Benchmark for RbLaS2 (R-3m)

### Lattice constant c
| source | value | notes |
|---|---|---|
| HSE | 22.98 Å | calculated |
| r²SCAN | 22.97 Å | calculated |
| GGA-PBEsol | 22.63 Å | calculated |
| GGA-PBE | 23.05 Å | calculated |
| measured | 22.89 Å | Guinier powder diffraction |
| measured | 22.93 Å | X-ray diffraction |

### Volume
| source | value | notes |
|---|---|---|
| r²SCAN | 30.89 Å³/atom | calculated |
| CHGNet 0.3.0 (machine-learned potential) | 31.06 Å³/atom | calculated |
| HSEsol | 29.85 Å³/atom | calculated |
| r2SCAN+rVV10 | 30.35 Å³/atom | calculated |
| GGA-PBEsol | 29.73 Å³/atom | calculated |
| HSE | 30.75 Å³/atom | calculated |
| DFT-LDA | 28.75 Å³/atom | calculated |
| PET-OMat-S (machine-learned potential) | 31.12 Å³/atom | calculated |
| PET-MAD-S 1.6 (machine-learned potential) | 30.65 Å³/atom | calculated |
| MACE-MPA-0+D3(BJ) (machine-learned potential) | 30.06 Å³/atom | calculated |
| optB88-vdW | 30.63 Å³/atom | calculated |
| sX-LDA | 29.44 Å³/atom | calculated |
| GGA-PBE | 31.14 Å³/atom | calculated |
| PBEsol+D3 | 29.63 Å³/atom | calculated |
| measured | 30.54 Å³/atom | 293 K, diffraction |

### Lattice constant a
| source | value | notes |
|---|---|---|
| HSE | 4.303 Å | calculated |
| GGA-PBE | 4.325 Å | calculated |
| GGA-PBEsol | 4.266 Å | calculated |
| r²SCAN | 4.317 Å | calculated |
| measured | 4.292 Å | α-NaFeO2 type, X-ray diffraction |
| measured | 4.296 Å | X-ray diffraction |